DFT results

According to PBE+D3(BJ), periclase (MgO) has an atomic volume of 9.3 Å^3/atom. Experimentally, MgO (Fm-3m) has a volume of 9.35 Å³/atom (300 K, diffraction). At the MACE-MPA-0 (machine-learned potential) level, a neutral N monovacancy (V_N) (site 7 of 8) in GeSi5N8 [Pm, no. 6] (28-atom host supercell, chemical potentials taken from the elemental phases) shows an E_f of 2.85 eV. According to MACE-MPA-0 (machine-learned potential), Al4HgNi [R-3m, no. 166] (remark: without LO-TO splitting) has a highest optical phonon frequency at Γ of 300 cm^-1. According to GGA-PBE, a Ti-on-In substitution (Ti_In) (site 1 of 2) in AlGa2In2P5 [Cm, no. 8] (1 in every 6 substituted) (remark: doubtful: it includes the strain energy of another functional's geometry) has a substitution energy E_sub of -0.30 eV. According to SevenNet-l3i5 (machine-learned potential), a N-on-C substitution (N_C) in rock-salt TiC (1 in every 16 substituted) has a substitution energy E_sub of -2.08 eV. At the GGA-PBE level, the (111) surface of Ti [Fm-3m] (14.2 Å film) shows an electron work function of 4.48 eV. In experiments on Ti (P63/mmc), the work function is 4.1 eV (approximate value, photoelectric threshold). At the LDA level, Fe [Fm-3m, no. 225] shows a DOS within ~0.4 eV of EF of 1.597 states/eV per atom and a largest atomic spin magnetic moment of 0.008 μ_B. Experiment gives Fe (γ, Fm-3m) an ordered moment of 0.7 μB (for Fe, neutron diffraction). According to rev-vdW-DF2, a Sb-on-Se substitution (Sb_Se) (site 2 of 3) in MoTaSe3Te [P3m1, no. 156] (with 8.33% antimony) has a DOS within ~0.4 eV of EF of 0.451 states/eV per atom.